Calculations on ordered Si0.5Sn0.5 [P-3m1] with PBEsol (remark: doubtful) yield a mean magnitude of the group velocity on the Fermi surface of 4.396 10⁵ m/s.
Calculations on trigonal tellurium [P3121] (under biaxial strain of +0.75% in the (0001) plane) with r2SCAN+D3(BJ) yield a lowest optical phonon frequency at Γ (imaginary shown as negative) of 88.90 cm⁻¹.
Calculations on an ultrathin sheet of germanium monosulfide (isotropic in-plane strain of -3%) with MACE-MPA-0 (machine-learned potential) (remark: without LO-TO splitting) yield a maximum zone-center phonon frequency (no LO-TO splitting) of 300 cm⁻¹.
With PBEsol, we obtain for Zn3O4 [Fd-3m] (+1.2% biaxial strain in the (111) plane) a calculated band gap Eg of 0.0 eV.
Calculations on thortveitite-type indium germanate with PBE+D3 yield an electron band mass of 0.24 m₀.
With r2SCAN+rVV10, we obtain for PdPtRb4C4 [P-3m1] (under biaxial strain of -3% in the (0001) plane) a calculated band gap Eg of 1.5 eV.
With optB86b-vdW, we obtain for PbCaTi2O6 [R3m] (remark: doubtful) a mh* (harmonic average over directions) of 1.103 m₀.
When unstrained AlN (P63mc) is measured, the electronic permittivity is 4.6. Calculations on wurtzite AlN [P63mc] (+1.6% biaxial strain in the (10-10) plane) with LDA yield a ⟨ε∞⟩ of 4.580.
Calculations on Ca2PbF6 [P-3m1] (+0.5% biaxial strain in the (11-20) plane) with SevenNet-0 (machine-learned potential) yield a volume per atom of 15 Å³ per atom.
Calculations on CuNiCo10 [P3m1] with PBE yield a volume per atom of 11 Å³ per atom.
In the lab, HfCl4 (P2/c) shows a volume of 27.35 Å³/atom (diffraction). With PBE+D3(BJ), we obtain for hafnium tetrachloride [C2/c] a volume per atom of 27 Å³ per atom.
With GW (G0W0 from PBE), we obtain for ordered Mg0.75Zn0.25O [R-3m] a calculated band gap Eg of 5.1 eV.
Calculations on CeOS [F-43m] with SevenNet-0 (machine-learned potential) (remark: without LO-TO splitting) yield a maximum zone-center phonon frequency (no LO-TO splitting) of 294 cm⁻¹.
With SevenNet-0 (machine-learned potential), we obtain for Sn3Ge3Si4 [Imm2] a lowest optical phonon frequency at Γ (imaginary shown as negative) of 40.55 cm⁻¹.
As measured, FeCo2Ge (Fm-3m) has a saturation moment per atom of 1.43 μB (L2_1). Calculations on Heusler FeCo2Ge [Fm-3m] with PW91 yield a net magnetic moment μ of 1.4 μB per atom.
With PET-OMAD-S (machine-learned potential), we obtain for HgPbSTe [Pmm2] (remark: without LO-TO splitting) a maximum zone-center phonon frequency (no LO-TO splitting) of 239 cm⁻¹.
Calculations on HfFe2SrO6 [R3] (+3% (0001) biaxial strain, out-of-plane dimension fixed) with optB88-vdW yield a mh* (harmonic average over directions) of 3.155 m₀ and a maximum local spin moment of 3.788 Bohr magnetons.
With SevenNet-0 (machine-learned potential), we obtain for ordered In0.6Ga0.4P0.8As0.2 [R3m] (ε_[0001] = -0.75%, uniaxial) a volume per atom of 25 Å³ per atom.
Calculations on In2Al2P3As [R3m] (-3.6% biaxial strain in the (0001) plane) with SevenNet-0 (machine-learned potential) yield a volume per atom of 23 Å³ per atom.
Calculations on an ultrathin sheet of Mo3Se4Te2 with rev-vdW-DF2 (remark: doubtful) yield an electron work function of 4.8 eV.
With LDA (VWN), we obtain for PbMg4SiO8 [F-43m] a calculated direct gap Eg,dir of 1.741 eV.
Calculations on O3-VNaO2 (under biaxial strain of -1.5% in the (001) plane) with PBEsol (remark: not the ground state) yield a strain component in the direction normal to (001) of 1.036 %.
With PBEsol, we obtain for LaYAl2O6 [R32] (+2.4% uniaxial strain along [11-20]) a uniaxial stress (tension positive) of 6.976 GPa.
With GW (G0W0 from PBE), we obtain for OsTiTe [F-43m] a calculated band gap Eg of 0.7 eV.
Calculations on PtRb2S2 [Immm] with PBEsol yield an electron band mass of 0.69 m₀.
As measured, unstrained NiAs (P63/mmc) has a volume of 14.07 Å³/atom (diffraction). With PET-MAD-S 1.6 (machine-learned potential), we obtain for nickeline (nickel arsenide) (ε_[11-20] = +1.5%, uniaxial) a volume per atom of 14 Å³ per atom.
With PW91, we obtain for Sn3MoS8 [R-3m] (+2.4% (0001) biaxial strain, out-of-plane dimension fixed) a D(E) averaged from about 0.4 eV below to about 0.4 eV above EF of 0.484 states/eV per atom.
Calculations on trigonal Se [P3221] (+2.4% biaxial strain in the (0001) plane) with PBE+D3(BJ) yield a lowest optical phonon frequency at Γ (imaginary shown as negative) of 119.6 cm⁻¹.
Calculations on ordered W0.5Mo0.5SeTe [P3m1] (external pressure of 1.5 GPa) with LDA yield a calculated band gap Eg of 0.5 eV.
With PBE, we obtain for CSi7 [R3] (under biaxial strain of -0.8% in the (0001) plane) a calculated band gap Eg of 0.0 eV.
Calculations on V4CN3 [P3m1] with rSCAN yield a D(E) averaged from about 0.2 eV below to about 0.2 eV above EF of 0.699 states/eV per atom.
With MACE-MPA-0 (machine-learned potential), we obtain for TaHfSi [Ima2] an E_f of -0.6 eV/atom.